1. orthorhombic Ta2C (space group Pbcn, orthorhombic): DFT-r2SCAN atomic volume 13.8 Å³/atom; vs lab value: Ta2C (P-3m1): volume = 13.77 Å³/atom (293 K, diffraction)
2. tetragonal AgIn2AsTe2 (space group I-4m2, tetragonal): DFT-HSE06 atomic volume 32.1 Å³/atom
3. Ba3Ti2O7 (space group Fmm2): DFT-r2SCAN atomic volume 14.4 Å³/atom
4. monoclinic CsAlS2 (space group C2/c, monoclinic): DFT-r2SCAN atomic volume 28.3 Å³/atom
5. rhombohedral Nd6NpO12 (space group R-3, rhombohedral): DFT-r2SCAN atomic volume 15.7 Å³/atom
6. hexagonal Sc2BiAs (space group P6_3/mmc, hexagonal): r²SCAN+rVV10 atomic volume 23.5 Å³/atom
7. hexagonal LiNiBO3 (space group P-6, hexagonal): r²SCAN+U atomic volume 9.3 Å³/atom
8. BaMg2O3 (space group Immm): DFT-r2SCAN atomic volume 13.2 Å³/atom
9. RbH2I3O9 (space group P1): HSE06+D3 atomic volume 14.5 Å³/atom; vs lab value: volume = 15.07 Å³/atom (293 K, diffraction)
10. triclinic RbAg3Te2 (space group P-1, triclinic): r²SCAN+rVV10 atomic volume 28.1 Å³/atom; vs lab value: RbAg3Te2 (C2/m): volume = 28.47 Å³/atom (diffraction)
11. tetragonal Ca2TiO4 (space group P4_122, tetragonal): DFT-r2SCAN atomic volume 13.5 Å³/atom
12. tetragonal LaNi4P3 (space group P4/mmm, tetragonal): DFT-r2SCAN atomic volume 14.6 Å³/atom
13. trigonal BaSr2O3 (space group P-3m1, trigonal): PBE0 atomic volume 18.4 Å³/atom
14. ZnAl2GeN4 (space group Pmn21): DFT-r2SCAN atomic volume 10.9 Å³/atom
15. Ag6TcF12 (space group R-3): DFT-r2SCAN atomic volume 15.0 Å³/atom
16. hexagonal LaAu2Al3 (space group P6/mmm, hexagonal): DFT-r2SCAN atomic volume 19.7 Å³/atom
17. orthorhombic Ti2Zn3Al3 (space group Pmmm, orthorhombic): DFT-r2SCAN atomic volume 14.9 Å³/atom
18. orthorhombic Sr2Au3As (space group Fmmm, orthorhombic): DFT-r2SCAN atomic volume 25.2 Å³/atom
19. orthorhombic YMg4Cu (space group Cmmm, orthorhombic): DFT-r2SCAN atomic volume 21.9 Å³/atom
20. monoclinic KNb3O8 (space group P2_1/c, monoclinic): HSEsol atomic volume 12.8 Å³/atom; vs lab value: KNb3O8 (Cmcm): volume = 14.91 Å³/atom (diffraction)
21. orthorhombic BaPd2Sn (space group Pmmn, orthorhombic): DFT-PBEsol atomic volume 25.1 Å³/atom
22. γ-BaAlF5 (space group P2_1, monoclinic): r²SCAN+rVV10 atomic volume 13.1 Å³/atom; vs lab value: volume = 13.47 Å³/atom (diffraction)
23. Ta8Tc (space group I4/mmm): r²SCAN+rVV10 atomic volume 17.4 Å³/atom
24. PtVO3 (space group P-1): r²SCAN+U atomic volume 11.7 Å³/atom
25. cubic CdSc2Se4 (space group Fd-3m, cubic): r²SCAN+rVV10 atomic volume 25.3 Å³/atom
26. monoclinic AgGaSeS (space group Cc, monoclinic): DFT-HSE06 atomic volume 23.4 Å³/atom
27. monoclinic Dy2NiTcO6 (space group P2_1/c, monoclinic): r²SCAN+U atomic volume 11.4 Å³/atom
28. orthorhombic CuS2 (space group Pnnm, orthorhombic): r²SCAN+rVV10 atomic volume 16.1 Å³/atom; vs lab value: CuS2 (P21): volume = 15.46 Å³/atom (293 K, diffraction)
29. Ag2SiO3 (space group Cmc21): DFT-r2SCAN atomic volume 13.8 Å³/atom; vs lab value: Ag2SiO3 (P212121): volume = 13.35 Å³/atom (diffraction)
30. monoclinic Sr2Au3Ga (space group Cm, monoclinic), ISPIN = 1: DFT-r2SCAN atomic volume 24.3 Å³/atom
31. NiAs-type MnSe (space group P6_3/mmc, hexagonal): DFT-r2SCAN atomic volume 19.7 Å³/atom; vs lab value: MnSe (P63mc): volume = 24.70 Å³/atom (diffraction)
32. NaBi2FeO6 (space group R3): r²SCAN+U atomic volume 13.0 Å³/atom